DFT results

Q: What does MACE-MPA-0 (machine-learned potential) give for cubic SRO?
A: The lowest zone-centre optic mode frequency (negative when imaginary) is 81.06 1/cm.

Task: estimate the PBE result for a two-dimensional crystal of GeBi₂STe₃ (remark: doubtful).
Answer: electron affinity 4.27 eV

Q: What does PW91 give for TaMnCoAl (F4̄3m, No. 216) (uniaxially strained by +0.75% along [110])?
A: The V/N is 13.2 Å³ per atom.

Task: estimate the PBEsol result for Li₂Mg₂CO (R3m, No. 160) (P = 3 GPa).
Answer: relative change in volume ΔV/V0 -3.558 %

Task: estimate the PBE result for LaRu3Sn2 (P6/mmm).
Answer: a-axis lattice constant 5.826 Å, c 4.161 Å, theoretical density 9.223 g cm⁻³ and mean NN distance 2.790 Å

Q: What does PBEsol give for RuNiSi₄ (R3̄m, No. 166)?
A: The a-axis lattice constant is 3.862 Å, the c is 19.38 Å, the theoretical density is 5.416 g cm⁻³ and the mean NN distance is 2.352 Å.

Task: estimate the r2SCAN result for Pd₄AuAgSn₄ (Pm, No. 6).
Answer: V/N 19.5 Å³ per atom

Task: estimate the PBE0@PBE result for rhombohedral double perovskite Ba₂BiTaO₆ (biaxially strained by +3% in the (101̄0) plane).
Answer: calculated band gap 4.17 eV
Experiment gives Ba2BiTaO6 (R-3) a band gap of 3.2 eV (film, 40 nm, optical absorption).